Simulation summary

Formula, Symmetry, System, Theory, Remark, Result, measured
Ga2Nb3Tc4, I4/mmm, -, DFT-r2SCAN, -, formation energy from the elements -0.28 eV atom⁻¹, -
GeO2, Pbcn, -, an optimally tuned hybrid with spin-orbit coupling, -, theoretical E_gap 4.91 eV, "GeO2 (rutile, P42/mnm): band gap 4.68 eV (10 K, optical absorption)"
GaK3O3, P6_3/m, -, DFT-HSE06, -, theoretical E_gap 3.67 eV, -
BeCN2, Cmc2_1, -, DFT-HSE06, -, magnetic moment 0.00 μB per atom, -
Zn2SbAs, P212121, (001) surface, r2SCAN+rVV10, -, ionization potential (IP) 4.72 eV, -
BiMnO5Ti, Pbam, temperature: 300, Boltzmann equation in r2SCAN+U, -, "average phonon linewidth-to-frequency ratio at 300 K from the Boltzmann transport equation with r2SCAN+U 3.63 %; proportion of κ_lat due to intermode phonon tunnelling at 300 K (Boltzmann transport, r²SCAN+U) 25.85 %", -
C2GeSi, P-4m2, (103) slab, r2SCAN+rVV10, may be polar, surface energy per unit area 3.16 J/m2, -
Si4TeO11, R-3c, (01-12) surface, DFT-r2SCAN, -, electron work function 7.55 eV, -
HfMn, Pm-3m, -, DFT-r2SCAN, -, bulk modulus K 67 GPa, -
CrO6TaTi, P4_2nm, -, r2SCAN+U, -, formation energy from the elements -3.02 eV atom⁻¹, -
In7Sb3Te6, C2, -, DFT-HSE06, -, HSE06 frequency of the strongest IR mode 144 1/cm; HSE06 integrated intensity of the strongest infrared band 295 km/mol per formula unit; total IR intensity per unit volume (HSE06) 3.93 km/mol per Å³; fraction of the total IR intensity in the strongest line (HSE06) 13 %; HSE06 maximum zone-center phonon frequency without the non-analytical term correction 189 1/cm, -
Cs3O4RbSn, P2_1/c, -, DFT-r2SCAN, -, bulk modulus K 30 GPa, -
Li3Pd2Be13, P-6m2, -, DFT-r2SCAN, -, atomic volume 9.6 Å³/atom, -
La2Ni2O7, Fd-3m, -, r2SCAN+U, -, atomic volume 12.2 Å³/atom, -
Al2SnTe, I-42d, -, DFT-r2SCAN, -, D_calc 4.11 g/cc; formation energy with respect to competing phases 78 meV/atom; crystal binding energy relative to isolated atoms 3.34 eV atom⁻¹, -
GaGeN3Zn, Cm, -, DFT-r2SCAN, -, atomic volume 11.4 Å³/atom, -